Computed values

RaCaO2 [Pnma]; DFT (r2SCAN); formation enthalpy -2.82 eV atom⁻¹
ordered MgTe0.6Se0.4 [I-4m2]; DFT (r2SCAN); formation enthalpy -1.21 eV atom⁻¹
Fe6Ga2Al [P-3m1]; DFT (r2SCAN); formation enthalpy -0.08 eV atom⁻¹
Ba3AlSb3 [Cmce]; DFT (r2SCAN); formation enthalpy -1.14 eV atom⁻¹
L12 ScAl3 [Pm-3m]; DFT (r2SCAN); formation enthalpy -0.48 eV atom⁻¹ [experiment: formation enthalpy = -174 kJ/mol, or -0.451 eV/atom (L12 ordered cubic, 300 K)]
Pr2Ni2Au [Cmmm]; DFT (r2SCAN); formation enthalpy -0.49 eV atom⁻¹
Cr2Ta2O11 [R-3m]; r²SCAN+rVV10; formation enthalpy -2.38 eV atom⁻¹
Ruddlesden–Popper Ba3Sn2O7; DFT (r2SCAN); formation enthalpy -2.55 eV atom⁻¹
rock-salt ThP; DFT-PBEsol; formation enthalpy -1.56 eV atom⁻¹ [experiment: formation enthalpy = -83.2 kcal/mol (single crystal, 298 K)]
BiMg16In7P8N32 [Cm]; r²SCANh; formation enthalpy -0.83 eV atom⁻¹
KSnTe2 [I4/mcm]; r²SCAN+rVV10; formation enthalpy -0.66 eV atom⁻¹
CsAgZrTe3 [Cmcm]; r²SCAN+rVV10; formation enthalpy -0.94 eV atom⁻¹